First-principles data

r2SCAN+rVV10 predicts that Y4PTe2Se [P2/m, no. 10] has a reflectance (450 nm) of 22 %, a reflectance (550 nm) of 26 %, a reflectance (633 nm) of 30 % and a reflectance (650 nm) of 34 %.
r2SCAN gives Ti4CrTc5 [P4/mmm, no. 123] an interband ε2 (0.5 eV) of 58, an interband ε2 (0.75 eV) of 48, an interband ε2 (1 eV) of 44, an interband ε2 (1.25 eV) of 39, an interband ε2 (1.5 eV) of 34 and an interband ε2 (2 eV) of 23.
HSE06 predicts that AsP [R3m] has a calculated band gap of 0.0 eV. In the lab, AsP (alloy, Cmce) shows a band gap of 0.23 eV (FTIR absorption).
r2SCAN+rVV10 gives TlIBr3 [P-1, no. 2] a mean Bader charge (Tl) of 0.72 e, a mean Bader charge (I) of 0.54 e and a mean Bader charge (Br) of -0.42 e.
r2SCAN+rVV10 predicts that Rb3Ag2SnCl9 [P-3m1, no. 164] has an interband onset of 0.86 eV, a sunlight absorbed by an opaque piece of 88 %, a daylight through a 10 nm film of 84 %, a width of hyperbolic range of 0.00 eV and a mean interband ε2 from 800 to 2500 nm of 1.2.
r2SCAN+rVV10 predicts that Nb2NiTe6 [C2/m, no. 12] has an electrons per atom (filled shells, Ni 3d) of 8.9, a band centre from the Fermi level (filled shells, Ni 3d) of -1.74 eV, an electrons per atom (filled shells, Nb 4d) of 4.3, a band centre from the Fermi level (filled shells, Nb 4d) of -2.54 eV, an electrons per atom (filled shells, Te 5s) of 1.8 and a band centre from the Fermi level (filled shells, Te 5s) of -11.38 eV.
r2SCAN+SOC predicts that Li7Ba2CuN4 [Imm2, no. 44] has a valence spin splitting of 1 meV and a conduction spin splitting of 16 meV.
r2SCAN predicts that HgCd2O3 [R-3m, no. 166] has a mean electron effective mass of 0.20 m_e.